Computed values

* shandite-type In2Rh3S2: r2SCAN meta-GGA average volume per atom 17.8 Å3/atom
* Lu3S4 [I-43d]: DFT (PBE) average volume per atom 19.5 Å3/atom
* strontium disilicide [P63/mmc]: r2SCAN meta-GGA average volume per atom 23.1 Å3/atom; vs experiment: SrSi2 (P4332): volume = 23.26 Å³/atom (diffraction)
* Be3WB2 [P6/mmm]: r2SCAN meta-GGA average volume per atom 8.1 Å3/atom
* SnMgNa2 [P63/mmc]: r2SCAN meta-GGA average volume per atom 27.6 Å3/atom; vs experiment: volume = 27.85 Å³/atom (293 K, diffraction)
* Gd3C2F [P-3m1]: r2SCAN meta-GGA average volume per atom 17.3 Å3/atom
* Y2LiRbSe4 [R-3m]: r²SCAN+rVV10 average volume per atom 26.4 Å3/atom
* Hg3RhRb [P63/mmc]: r²SCAN+rVV10 average volume per atom 25.5 Å3/atom